DFT results

* Ra₂MgF₆ (space group I4/mmm): HSE06 calculated bandgap 8.52 eV
* two-layer pseudowollastonite (CaSiO₃): GW (G₀W₀@r2SCAN) calculated bandgap 7.43 eV
* CsRbKSb (space group F-43m): HSE06 calculated bandgap 1.45 eV
* SrZrPbO₅ (space group P-1): HSE06 calculated bandgap 2.67 eV
* antiperovskite Co₃MgC: HSEsol calculated bandgap 0.00 eV
* MgZn₃S₃Te (space group Pmn2₁): HSE06 calculated bandgap 3.16 eV
* GaAl₂N₃ (space group Imm2), under 6 GPa pressure: PBEsol calculated bandgap 3.22 eV [observed: GaAl2N3 (alloy, P63mc): band gap 4.87 eV (film, optical transmittance and reflectance)]
* TaCr₂Mn (space group F-43m): HSE06 calculated bandgap 0.00 eV